| Compound | Symmetry | System | Theory | Theoretical VBM–CBM gap [eV] | experiment |
|---|---|---|---|---|---|
| ordered Sn0.5Si0.5O2 | P63mc, hexagonal | - | HSE06@PBE | 4.9 | - |
| BiTaSe4 | Cmmm | - | LDA | 0.0 | - |
| CaZrCd4Sb4 | P2/m, monoclinic | -0.5% isotropic strain within the (001) plane | PBEsol | 0.0 | - |
| WCu | P4/mmm, tetragonal | -3% isotropic strain within the (001) plane | rev-vdW-DF2 | 0.0 | - |
| magnesium orthogermanate | P-3m1, trigonal | +1% isotropic strain within the (0001) plane | r²SCAN | 4.0 | Mg2GeO4 (spinel, Fd-3m): optical gap 5.1 eV (film, spectroscopic ellipsometry) |
| ordered Ta0.4Nb0.6N | R-3m, rhombohedral | - | PBE | 0.0 | - |
| YAl5N6 | P-3m1, trigonal | in the YGa5N6 lattice | PBE0@PBE | 2.5 | - |
| WMoS2Se2 | P-6m2, hexagonal | - | GW (G0W0 from PBEsol) | 1.0 | WMoS2Se2 (alloy, P63/mmc): optical gap 1.74 eV (nanostructure, UV-Vis absorbance) |